When Zr3In (Pm-3n) is calculated with r2SCAN-L, the atomic volume is 22.5 Å3/atom. Measurements on Zr3In (Pm-3m) find a volume of 22.18 Å³/atom (diffraction).

We ran GGA-PBEsol on AuCu7 (Fm-3m) and found that its Hill-averaged Poisson ratio is 0.346, its longitudinal acoustic velocity (polycrystalline average) is 4.736 km/s, its transverse elastic wave velocity in the polycrystal is 2.300 km/s and its θD^el is 334.7 K.